Simulation summary

TaHf4Se5Te5 in P3m1; HISS; density of states within about 0.4 eV of the Fermi level 0.183 states/eV per atom
tetragonal perovskite RuSrO3 in I4/mcm; hybrid DFT (HSE06); density of states within about 0.4 eV of the Fermi level 0.177 states/eV per atom; spin polarisation near the Fermi level -99.11 %; largest spin moment on one atom 1.260 μB [measured: RuSrO3 (Pnma): ordered moment 1.4 μB (for Ru, neutron powder diffraction)]
YB4 in P4/mbm, Ga(B) defect (site 1 of 3), on 1 of 32 sublattice sites; mBEEF; density of states within about 0.4 eV of the Fermi level 0.120 states/eV per atom
Zn3AuBa2 in Fmmm, neutral Vac(Ba) defect (next to 2 Au and 10 Zn), 36-atom supercell; HSE12s; density of states within about 0.4 eV of the Fermi level 0.611 states/eV per atom
Ru2YCP in C2/c, La(Y) defect, on 1 of 6 sublattice sites; AM05; density of states within about 0.4 eV of the Fermi level 0.375 states/eV per atom
Sn2GeTe4 in P-1, Bi(Sn) defect, on 1 of 10 sublattice sites; DFT (LDA); density of states within about 0.4 eV of the Fermi level 0.402 states/eV per atom
Pt3RuZr2Si4 in P-4m2, Ta(Zr) defect, on 1 of 8 sublattice sites; DFT-PBEsol; density of states within about 0.4 eV of the Fermi level 0.298 states/eV per atom
HfTa2Nb2C5 in C2/m; optPBE-vdW; density of states within about 0.4 eV of the Fermi level 0.322 states/eV per atom
ZnMo2O4 in P-1, neutral Vac(Mo) defect (site 2 of 2), 42-atom supercell; DFT-PBEsol; density of states within about 0.4 eV of the Fermi level 0.289 states/eV per atom
Ta2AlC MAX phase in P63/mmc, Sc substituting for Ta, 1 in 16; r²SCAN+rVV10; density of states within about 0.4 eV of the Fermi level 0.279 states/eV per atom
Pd9NbHf2 in P4/mmm, neutral Nb(Pd) defect (site 2 of 4), 24-atom supercell; TM; density of states within about 0.4 eV of the Fermi level 0.640 states/eV per atom
MoWTa2 in F-43m; WC; density of states within about 0.4 eV of the Fermi level 0.727 states/eV per atom
InZn3Pt4Sr2 in P-4m2; DFT-PBEsol; density of states within about 0.4 eV of the Fermi level 0.351 states/eV per atom
Al4Co2Mn in R-3m; DFT-PBEsol; density of states within about 0.4 eV of the Fermi level 0.493 states/eV per atom; largest spin moment on one atom 2.654 μB
TaHf3Se8, 2D sheet; hybrid DFT (HSE06); density of states within about 0.4 eV of the Fermi level 0.254 states/eV per atom
AlCu3La3 in P21/m, neutral Vac(La) defect (15-fold site), 28-atom supercell; OFR2; density of states within about 0.4 eV of the Fermi level 0.917 states/eV per atom
Ir4ScY3 in P4/mmm, neutral Ir(Sc) defect, 32-atom supercell; DFT-PBEsol; density of states within about 0.4 eV of the Fermi level 0.543 states/eV per atom
NbTaSi2P2 in P4mm; r²SCAN+SOC; density of states within about 0.4 eV of the Fermi level 0.219 states/eV per atom
Ti5Ni7 in P-3m1, Cu substituting for Ni (12-fold site), 1 in 21; DFT-PBEsol; density of states within about 0.4 eV of the Fermi level 1.242 states/eV per atom
In3Zn4Sr2Ge in C222; r²SCAN+SOC; density of states within about 0.4 eV of the Fermi level 0.359 states/eV per atom
monoclinic WP2; rMS-RPBEl; density of states within about 0.4 eV of the Fermi level 0.307 states/eV per atom
Co2MgP2 in I4/mmm, Sr(Mg) defect, on 1 of 5 sublattice sites; hybrid DFT (HSE06); density of states within about 0.4 eV of the Fermi level 0.274 states/eV per atom; spin polarisation near the Fermi level 17.56 %; net spin moment of the cell 6.822 μB; largest spin moment on one atom 0.833 μB
AgNiSc2 in P4/mmm; BEEF-vdW; density of states within about 0.4 eV of the Fermi level 0.835 states/eV per atom
SnGeTe3 in P-31m, neutral Sn(Ge) defect, 30-atom supercell; r²SCAN+rVV10; density of states within about 0.4 eV of the Fermi level 0.320 states/eV per atom
Sc4SbBi3 in P2/c, Pb substituting for Sc (next to 5 Bi and 1 Sb), 12.5% Pb; DFT (r2SCAN); density of states within about 0.4 eV of the Fermi level 0.275 states/eV per atom
AlCu2Ni3 in P-3m1; DFT (r2SCAN); density of states within about 0.4 eV of the Fermi level 0.815 states/eV per atom
GaBPSb in Cm, neutral Vac(Sb) defect (site 2 of 3), 24-atom supercell; hybrid DFT (HSE06); density of states within about 0.4 eV of the Fermi level 0.140 states/eV per atom
Ag2PtRhBa8 in P2/m, neutral Vac(Ag) defect, 24-atom supercell; r²SCAN+SOC; density of states within about 0.4 eV of the Fermi level 0.680 states/eV per atom
Ta3Ti3Ge4 in C2, neutral Vac(Ti) defect (site 1 of 2), 30-atom supercell; DFT (r2SCAN); density of states within about 0.4 eV of the Fermi level 0.458 states/eV per atom
ZrNiGeAs in P4/nmm; DFT-PBEsol; density of states within about 0.4 eV of the Fermi level 0.627 states/eV per atom
W3NbS2Se6 in Imm2; GFN1-xTB (tight binding); density of states within about 0.4 eV of the Fermi level 0.439 states/eV per atom
PdAuO2 in P63/mmc, neutral Pd-on-Au antisite, 32-atom cell; v2-sregTM; density of states within about 0.4 eV of the Fermi level 0.567 states/eV per atom